Computed values

Formula & Symmetry & Theory & Remark & Atomic volume [A^3/atom] & experiment \\
\hline
L10 ZnPd & - & PBE & - & 14.4 & volume 14.06 Å³/atom (diffraction) \\
orthorhombic La4ZnMgO8 & Cmmm & SevenNet-l3i5 (machine-learned potential) & - & 14.0 & - \\
monoclinic Ga4In2PSbAs4 & Pm & PBE & - & 26.2 & - \\
orthorhombic Ti4NbTaHf2O16 & Imm2 & PBEsol & - & 11.3 & - \\
orthorhombic BiK2SbF12 & Cmmm & PBE & - & 18.5 & - \\
orthorhombic Ga2Sb2SeSTe4 & Imm2 & PET-OMat-S (machine-learned potential) & - & 27.6 & - \\
tetragonal Sn7Si & I-42m & GFN1-xTB (tight binding) & doubtful: this method may have relaxed the cell to another structure than the given one & 21.1 & - \\
ThSiO4 & I41/amd & PBEsol & - & 13.3 & volume 13.45 Å³/atom (diffraction) \\
CdHgTe2 & R3m & Stillinger-Weber (force field) & - & 33.8 & - \\
Ga3As2Sb & Imm2 & PBE & - & 25.9 & - \\
WSO6 & R-3 & LDA & - & 9.6 & - \\
GaAlAs2 & P3m1 & PBEsol & - & 23.0 & - \\
monoclinic TiHfO4 & P2_1 & PET-OMat-S (machine-learned potential) & - & 10.8 & - \\
rhombohedral Al4PAs2Sb & R3m & SevenNet-0 (machine-learned potential) & - & 24.2 & - \\
Ga4P2NAs & Ima2 & PBEsol & - & 18.2 & - \\
LiAuAsCl & Pmmn & PBEsol & - & 19.7 & - \\
orthorhombic Al5GaAsP5 & Pmm2 & PBE & - & 21.3 & - \\
Ca2ZnCoSi4O12 & C2 & PBE+U & - & 11.4 & - \\
tetragonal ZrHfO4 & I-4m2 & MACE-MPA-0 (machine-learned potential) & - & 14.6 & - \\
monoclinic TiZrGe2Si2 & C2 & PET-OMAD-S (machine-learned potential) & - & 15.9 & - \\
zinc-blende BeS & - & PET-MAD-S 1.6 (machine-learned potential) & - & 14.4 & - \\
orthorhombic LiNO2 & Imm2 & MACE-MPA-0 (machine-learned potential) & - & 10.7 & - \\
GeC3 & P-4m2 & LDA & - & 8.3 & - \\
tetragonal NbTiN2 & I4_1/amd & r2SCAN & - & 10.2 & - \\
orthorhombic Zn2ThLa3 & Fmm2 & PET-MAD-S 1.6 (machine-learned potential) & doubtful: it relaxed to a cell whose proportions differ from the given one's by over 8% & 28.4 & - \\
orthorhombic AgCa & Cmcm & PBE & - & 27.4 & volume 27.05 Å³/atom (diffraction) \\
orthorhombic NiCoFe & Imm2 & PET-OMat-S (machine-learned potential) & - & 11.1 & - \\
rhombohedral GaTe & R3m & LDA & - & 28.6 & GaTe (C2/m): volume 29.94 Å³/atom (diffraction) \\
rhombohedral SnZnMgGeO6 & R3 & SevenNet-0 (machine-learned potential) & - & 11.1 & - \\
monoclinic LaAsO3 & P2_1/m & PET-OMat-S (machine-learned potential) & - & 14.5 & - \\
Ba3SrSn4O12 & P-42m & MACE-MPA-0 (machine-learned potential) & - & 14.4 & - \\
cubic Cr2MgSe4 & Fd-3m & LAK & - & 22.8 & - \\